DFT results

| formula | space group | system | method | remark | result | experimental value |
|---|---|---|---|---|---|---|
| scheelite-type HfO<sub>4</sub>Si | - | - | CHGNet 0.3.0 (machine-learned potential) | - | volume per atom 9.9 Å^3/atom | HfO4Si (I41/amd): volume = 10.73 Å³/atom (diffraction) |
| HfNTi | Pmn2<sub>1</sub>, orthorhombic | neutral Ti vacancy, periodic cell with 24 atoms | PBE | - | mean outward displacement of first-shell atoms from the defect site 0.059 Å; greatest distance moved by any host atom 0.142 Å | - |
| Al<sub>2</sub>O<sub>3</sub> | R-3, rhombohedral | - | PBE0@PBE | - | calculated electronic band gap 8.48 eV | Al2O3 (phase not stated): band gap = 8.8 eV |
| ordered Hf<sub>0.25</sub>Zr<sub>0.75</sub>S<sub>2</sub> | Pm, monoclinic | Y-on-Zr substitution (site 1 of 3), site fraction 1/6 | PBE | doubtful: it includes the strain energy of another functional's geometry | substitution energy 0.24 eV | - |
| YLuNi2Sb2 | P-4m2 | - | PBEsol | - | maximum zone-centre vibrational frequency of the computational cell 217.5 cm-1; enthalpy of mixing ΔH<sub>mix</sub> from the F-43m end members LuNiSb and YNiSb 2.53 meV/atom | - |
| S<sub>6</sub>Sn<sub>2</sub>Ti | - | free-standing 2D crystal | r2SCAN | - | EA 5.79 eV | - |
| ordered Sn<sub>0.25</sub>Si<sub>0.75</sub>C | P3m1, trigonal | In-on-Si substitution (site 1 of 3), with 8.33% indium and -1.5% equibiaxial strain parallel to (0001) in the ordered crystal's frame | PBEsol | - | unit cell dimension a 3.147 Å; cell parameter along the c axis 10.74 Å; average distance from the impurity site to the 4 nearest atoms 2.118 Å; volumetric strain based on volume per atom 1.425 % | - |
| ordered TaAs<sub>0.5</sub>P<sub>0.5</sub> | Imm2, orthorhombic | Si-on-P substitution, biaxial ε<sub>∥</sub> = -1% on (001) ≡ {001}_tet, 11.1% Si | PBE | - | D(E) averaged from about 0.4 eV below to about 0.4 eV above E<sub>F</sub> 0.221 states/eV per atom | - |
| 2H-BaMnO<sub>3</sub> | P6<sub>3</sub>/mmc, hexagonal | (11-20) surface plane, 8.6 Å slab | PBE | not the ground state | mean NN distance 2.056 Å; extent of the slab's atomic coordinates along the surface normal 8.112 Å; shortest interatomic distance 1.843 Å | - |
| Bi<sub>2</sub>Li<sub>9</sub>Sb | Immm, orthorhombic | (001) surface plane, 7.0 Å slab | PBEsol | - | EA 3.63 eV | - |
| ordered NbAs<sub>0.5</sub>P<sub>0.5</sub> | Imm2, orthorhombic | (010) surface plane, 11.9 Å slab | WC | - | vacuum work function 4.35 eV | - |
| CoFe<sub>2</sub>Pd | P4/mmm, tetragonal | (110) surface plane, 5.7 Å slab | LDA | - | net magnetization 1.95 μB/atom | - |